Computed values

Compound	Space group	System	Method	Result	experimental value
trigonal BaMg<sub>2</sub>Bi<sub>2</sub>	P-3m1	-	PET-OMAD-S+D3(BJ) (machine-learned potential)	cell volume per atom 31.7 A^3/atom	volume 33.63 Å³/atom (diffraction)
GeSi3O8	C2/m	+2% uniaxial strain along [001]	r²SCAN	electron effective mass m* 0.47 m₀	-